First-principles data

With PBEsol, we obtain for monoclinic CaFeO2 (C2/m, #12) a density of states within about 0.4 eV of the Fermi level of 0.439 states/eV per atom, a spin polarisation near the Fermi level of -55.05 %, a highest zone-centre vibration of the computed cell of 622.0 cm⁻¹ and a largest spin moment on one atom of 2.402 μB.
Calculations on AgBrCl (P21/m) (+2% uniaxial strain along [010]) with r2SCAN+D3(BJ) yield a lattice constant a of 6.653 Å, a lattice constant b of 3.726 Å, a lattice constant c of 6.904 Å, a density of 4.794 g/cm³, a mean distance to the nearest neighbour of 2.524 Å and a shortest distance from Cl to its first shell of neighbours of 2.489 Å.
Calculations on trigonal KIrTe2 (P-3m1, #164) with PBEsol yield a formation energy of -0.53 eV per atom.
With r2SCAN, we obtain for NaLiClI (Cc) a static dielectric constant of 4.8.
Calculations on Mg2HgZn3Se6 (P3m1) with r2SCAN+rVV10 yield a formation energy of -0.91 eV per atom.
With r2SCAN+rVV10, we obtain for trigonal GeSSe (P-3m1, #164) (remark: doubtful: the gap is so narrow that the bands may be inverted) a hole mass (harmonic mean over directions) of 0.506 m_e.
Calculations on orthorhombic Mg3ZnO4 (Pmmm, #47) ((001)-plane biaxial strain: -2.4%) with PBEsol (remark: without LO-TO splitting) yield a highest zone-center phonon frequency of 576 cm⁻¹.
With PET-MAD-S 1.6 (machine-learned potential), we obtain for Cs3NaAu2AsP (Pm) a volume of 37.1 Å³ per atom.
Calculations on rhombohedral SrCO3 (strontium carbonate) (R3m, #160) with LDA yield a hole mass (harmonic mean over directions) of 1.819 m_e.
With r2SCAN+D3(BJ), we obtain for ZnSe (R3m) a mean electronic relative permittivity of 6.319 and a long-wavelength refractive index (mean over directions) of 2.514. Experimentally, ZnSe (F-43m) has a refractive index of 2.41 (at 10600 nm). Experimentally, ZnSe (cubic, F-43m) has an electronic permittivity of 5.9.
With HSEsol, we obtain for rhombohedral GeSi6C (R3m, #160) a volume of 17.8 Å³ per atom.
With PBEsol+DMFT, we obtain for Ni3In (Pm-3m) (-2.4% uniaxial strain along [001]) a computed band gap of 0.00 eV. Experiment gives unstrained Ni3In (P63/mmc) a band gap of 0 eV (a metal, no gap).
Calculations on tetragonal CaPd2GeSi (I4mm, #107) with LDA yield a volume of 17.3 Å³ per atom.
Calculations on orthorhombic CoB (cobalt monoboride) (Cmcm, #63) (+3.38% shear, axes [010] and [100]) with PBEsol yield a computed band gap of 0.00 eV. Measurements on unstrained CoB (Pnma) find a band gap of 0 eV (a metal, no gap).
Calculations on TiMo2Si2C5 (R3m) (+1% biaxial strain in the (0001) plane) with r2SCAN yield a density of states within about 0.2 eV of the Fermi level of 0.399 states/eV per atom, an energy relative to the unstrained cell of 2.742 meV/atom and a mean in-plane stress, positive in tension of 3.744 GPa.
Calculations on tetragonal SrCu2Te2 (I4/mmm, #139) (+2.4% strain along [100], no Poisson relaxation) with BLYP yield a lowest optical phonon at the zone centre (negative if imaginary) of -31.65 cm⁻¹.